Computed values

Na₄Li₂W₃O₁₂ (C2/c, monoclinic)
functional: DFT (r2SCAN)
atomic volume: 12 Å³ per atom

YbIn₂Sn (P4/mmm, tetragonal)
functional: DFT (r2SCAN)
atomic volume: 25 Å³ per atom

CuBeP (F4̄3m, cubic)
functional: LAK
atomic volume: 13 Å³ per atom

AlO(OH) (Pmn21)
functional: r²SCAN+rVV10
atomic volume: 7 Å³ per atom
experiment: volume = 7.05 Å³/atom (diffraction)

Cu₃Se₂ (P4̄2₁m, tetragonal)
functional: r²SCAN+rVV10
atomic volume: 17 Å³ per atom
experiment: volume = 17.56 Å³/atom (diffraction)

L12 Pt3Pb (Pm-3m)
functional: r²SCANh
atomic volume: 17 Å³ per atom
experiment: volume = 16.71 Å³/atom (diffraction)

Zr₄RhAs (I422, tetragonal)
functional: r²SCAN+rVV10
atomic volume: 20 Å³ per atom

Ir₂As (Fm3̄m, cubic)
functional: DFT (r2SCAN)
atomic volume: 16 Å³ per atom

NaOH·H₂O (Cc, monoclinic)
functional: DFT (PBEsol)
atomic volume: 9 Å³ per atom

Sn₃IrBO₃ (R3, rhombohedral)
functional: r²SCAN+rVV10
atomic volume: 17 Å³ per atom

NiRhBi₆ (Pmc2₁, orthorhombic)
functional: r²SCAN+rVV10
atomic volume: 26 Å³ per atom

Rb2Pd3PtO6 (R-3m)
functional: DFT (r2SCAN)
atomic volume: 18 Å³ per atom

Pt₂Sc₂O₇ (Fd3̄m, cubic)
functional: DFT (r2SCAN)
atomic volume: 11 Å³ per atom

NiAgSn₂ (P3̄m1, trigonal)
functional: DFT (r2SCAN)
atomic volume: 20 Å³ per atom

PdSn₂ (Fm3̄m, cubic)
functional: DFT (PBE)
atomic volume: 23 Å³ per atom
experiment: PdSn2 (I41/acd): volume = 21.37 Å³/atom (diffraction)

Cu₂ZnAl₂ (P3̄m1, trigonal)
functional: DFT (PBEsol)
atomic volume: 14 Å³ per atom